PBE gives the (111) AuCu3-type In<sub>3</sub>Y surface (space group Pm-3m, #221) (5.4 Å thick layer) an average nearest-neighbor distance of 3.065 Å, a separation of the film's two opposite outermost atomic planes of 2.931 Å and a shortest interatomic distance of 3.043 Å. Measurements on CdS (P63mc) find an ionisation energy of 7.26 eV (photoemission). PBE0@PBE predicts that a (10-10)-oriented surface of greenockite (cadmium sulfide) (14.5 Å thick layer) has an IP of 6.99 eV. PET-OMat-S (machine-learned potential) gives the (110) molybdenum monocarbide surface (space group F-43m, #216) (9.9 Å thick layer) a surface formation energy of 1.44 J/m^2. PET-OMat-S (machine-learned potential) predicts that the (100) Cu3Ti-type SnCu<sub>3</sub> surface (4.3 Å thick layer) has a surface formation energy of 0.97 J/m^2. LDA gives epsilon-ZrH2 (space group I4/mmm) a N(E) within ~0.4 eV of E<sub>F</sub> of 0.249 states/eV per atom. r2SCAN gives a N-on-O substitution (NO) (next to 3 Ni) in Ni<sub>3</sub>Zn<sub>2</sub>O<sub>8</sub> (nickel zinc oxide) (space group P6<sub>3</sub>mc, #186) (1 out of 16) a cell length a of 5.699 Å, a lattice parameter c of 9.015 Å, a mean dopant-site bond length (CN = 3) of 1.834 Å and a ΔV/V (per-atom volumes) of 0.221 %. PBEsol predicts that a (110)-oriented surface of metacinnabar (mercury sulfide) (8.4 Å thick layer) has a surface formation energy of 0.22 J/m^2. When LuH2 (Fm-3m) is measured, the formation enthalpy is -49.5 kcal/mol (from dissociation pressures). LDA gives fluorite-type LuH2 (space group Fm-3m) (remark: doubtful: it includes the strain energy of another functional's geometry) an enthalpy of formation of -0.85 eV/atom.